Simulation summary

We ran PBEsol on Al2B3N5 in I-4m2 and found that its atomic volume is 7.6 Å³ per atom.

When IrN2 in P21/c (-2.4% uniaxial strain along [010]) is calculated with PBEsol, the atomic volume is 8.9 Å³ per atom.

We ran PBEsol on In2SnAu in Pm and found that its atomic volume is 24.3 Å³ per atom.

When face-centered cubic Ir (+1.6% biaxial strain parallel to (111)) is calculated with optB86b-vdW, the atomic volume is 14.7 Å³ per atom. As measured, unstrained Ir (Fm-3m) has a volume of 14.15 Å³/atom (diffraction).

We ran PBEsol on MgSe2 in Pnnm and found that its atomic volume is 22.8 Å³ per atom.

We ran HSE06 on BiTa2K3O9 in P-3m1 (+0.75% biaxial strain parallel to (0001)) and found that its atomic volume is 13.2 Å³ per atom.

We ran PBEsol on NaK3N4Br2 in Cm and found that its atomic volume is 23.2 Å³ per atom.

We ran HSE06 on SrN6 in Fddd and found that its atomic volume is 15.2 Å³ per atom.

We ran r2SCAN on Pb7S3Se4 in R3m and found that its atomic volume is 28.2 Å³ per atom.

When Nb2C in Pnnm is calculated with optB88-vdW, the atomic volume is 14.0 Å³ per atom.

We ran r2SCAN0 on AlB2N3 in P3m1 (under an applied pressure of 1.5 GPa) and found that its atomic volume is 7.2 Å³ per atom.

We ran MACE-MPA-0 (machine-learned potential) on HfRh2Ni in P4/mmm and found that its atomic volume is 14.7 Å³ per atom.